Computed values

crystal	symmetry	functional	remark	average volume per atom [A^3/atom]	experiment
GeSi2	I-4m2, no. 119	AM05	-	21.2	-
PbSiGe2	Cm, no. 8	PET-OMAD-S (machine-learned potential)	-	25.9	-
CoCu	C2/m, no. 12	EAM (force field)	-	11.5	-
BaCaPb2Ti4O12	Amm2	SCAN	doubtful: it relaxed to a cell whose proportions differ from the given one's by over 8%	12.8	-
H2Zn4AsPO10	P1, no. 1	PBE	-	11.4	-
InTe	P63/mmc	SevenNet-0+D3(BJ) (machine-learned potential)	-	35.6	InTe (Fm-3m): volume 29.22 Å³/atom (diffraction)
NaLiNb2O6	R3	SevenNet-0 (machine-learned potential)	-	12.6	-
In2CTe	R3m, no. 160	PET-MAD-S 1.6 (machine-learned potential)	-	24.8	-
AlB3P4	P-43m, no. 215	PET-OMat-S (machine-learned potential)	-	14.0	-
CuPd3	Pm-3m	MEAM (force field)	-	13.8	-
Bi2As2Se3Te3	Cm	PET-OMat-S+D3(BJ) (machine-learned potential)	-	27.8	-
Ge7Sn2Si	Imm2	PBEsol	-	24.8	-
cubic Mg2Ge	-	PET-MAD-S 1.6+D3(BJ) (machine-learned potential)	-	21.1	-
InGaAs2	P3m1	MACE-MPA-0 (machine-learned potential)	-	26.9	-
Al9In3S14	Pm, no. 6	PET-OMat-S (machine-learned potential)	-	20.5	-
Ge3SnSi2N8	Pm, no. 6	r²SCAN	-	12.3	-
Bi4Te5Se	R3m, no. 160	PBE+D3(BJ)	-	32.7	-
AuAg3	C2/m, no. 12	EAM (force field)	-	16.9	-
CdSnPbCl6	P312, no. 149	LDA	-	26.5	-
HfTiSi2	Pmc2_1, no. 26	PBEsol	-	15.7	-
Co3PtSi4	R3	GFN1-xTB (tight binding)	-	12.6	-
ZrNb2	Fmmm, no. 69	ADP (force field)	doubtful: it relaxed to a cell whose proportions differ from the given one's by over 8%	19.4	-
hexagonal graphite (C)	-	r2SCAN+rVV10	-	8.7	volume 8.82 Å³/atom (diffraction)
CsKNa2	P4/mmm, no. 123	PBE+D3(BJ)	-	57.8	-